First-principles data

HSE06 run on La2Mg (space group No. 15) (remark: doubtful: it includes the strain energy of another functional's geometry) finished: ΔH_f = 0.0 eV atom⁻¹
r2SCAN+D3(BJ)+SOC run on HfS2SnTe2 (space group No. 156) finished: ΔH_f = -0.8 eV atom⁻¹
LDA run on ordered Na0.5Li0.5CaAs0.5P0.5 (space group No. 25), 1/1 superlattice (remark: doubtful: it includes the strain energy of another functional's geometry) finished: ΔH_f = -0.9 eV atom⁻¹
r2SCAN+D3(BJ) run on Mg3S2Se2Te2Zn3 (space group No. 1) (remark: doubtful: it includes the strain energy of another functional's geometry) finished: ΔH_f = -1.0 eV atom⁻¹
LDA run on Sc2RuPd (space group Fm-3m) (remark: doubtful: it includes the strain energy of another functional's geometry) finished: ΔH_f = -0.8 eV atom⁻¹
HSE06 run on PtSb2 (space group No. 225) finished: ΔH_f = -0.3 eV atom⁻¹ [observed: PtSb2 (Pa-3): formation enthalpy = -159.6 kJ/mol (powder, high-temperature direct synthesis calorimetry)]
MACE-MPA-0 (machine-learned potential) run on S2Zr (space group No. 29) finished: ΔH_f = -1.4 eV atom⁻¹ [observed: S2Zr (α, P-3m1): formation enthalpy = -577.39 kJ/mol, or -1.9948 eV/atom (298 K)]
r2SCAN run on HgIn2SeTe3 (space group No. 1) finished: ΔH_f = -0.4 eV atom⁻¹
vdW-DF3-opt1 run on RhRu2 (space group No. 187) finished: ΔH_f = 0.0 eV atom⁻¹
RPA@r2SCAN run on Hf2Sn (space group Cmmm) finished: ΔH_f = -0.3 eV atom⁻¹
PBEsol run on Ca6HfS8 (space group No. 225) finished: ΔH_f = -2.1 eV atom⁻¹
r2SCAN run on CuNiTe (space group No. 216) finished: ΔH_f = -0.1 eV atom⁻¹